First-principles data

Cd2SSe in Cm by DFT (PBE) (remark: doubtful) => average high-frequency dielectric constant 7.524, directionally averaged long-wavelength refractive index 2.743; vs experimental value: Cd2SSe (alloy, P63mc): refractive index = 2.35 (film, transmission)
HfSn3O8 in C222, Si substituting for Sn (site 2 of 2), 1 in 12 by r2SCAN meta-GGA => a-axis length 5.598 Å, cell length b 10.27 Å, lattice constant c 5.598 Å, ⟨d⟩ from the doped site to its 6 NNs 1.855 Å, per-atom volume change ΔV/V_0 -2.466 %
Sn in Ia3̄, no. 206, (110) facet, slab thickness 11.2 Å, H-passivated by DFT (PBEsol) => work function φ 4.38 eV
H₂FeSO₅ in C2/c, no. 15, Cl_O center (4-fold site), 1/20 substitution by DFT-LDA => substitution energy 3.91 eV